[LDA] VW (space group Cmmm), (010) surface, 6.6 Å film: density of states within about 0.2 eV of the Fermi level = 1.136 states/eV per atom
[r²SCAN] PdTe2, (10-10) film, about 11 Å thick, with S for the outermost Te: work function = 5.40 eV
[PBE0@PBE] Al2AsP (space group P-4m2): calculated band gap = 2.54 eV
[MACE-MPA-0 (machine-learned potential)] RuAsP (space group Pmn21) (remark: without LO-TO splitting): highest zone-center phonon frequency = 363 cm⁻¹
[RPBE+D3] AlNa3GeSe(010) slab (space group Ima2), 13.8-Å-thick slab (remark: doubtful: it includes the strain energy of another functional's geometry): surface energy = 0.40 J/m²
[PBE+D3(BJ)] 2H-stannic sulfide (space group P-3m1), atomically thin sheet, 1-layer-thick film: mean electron effective mass = 0.38 electron masses
[r²SCAN] ordered Ga0.4Al0.6As0.8Sb0.2(11-20) slab (space group R3m), 6.1-Å-thick slab: ionization potential = 5.32 eV
[RPBE+D3] GeC (germanium carbide), atomically thin sheet: electron affinity = 2.65 eV
[PBE] HfTiN2 (space group P4/mmm): density of states within about 0.2 eV of the Fermi level = 0.384 states/eV per atom, mean Fermi velocity = 7.733 10⁵ m/s
[PBE] CuLiO (space group I4/mmm) (remark: doubtful: it includes the strain energy of another functional's geometry): formation energy = -1.19 eV per atom [expt.: formation enthalpy -391.1 kJ/mol (powder, 298 K, HCl solution calorimetry at room temperature)]
[LAK] MgV2O6 (space group C2/m), (010) surface, 5.2 Å film: electron affinity = 5.12 eV
[PBE+D3(BJ)] ordered In0.5Ga0.5S0.75Te0.25 (space group Cm), atomically thin sheet, N = 2 layers (remark: doubtful): electron affinity = 4.37 eV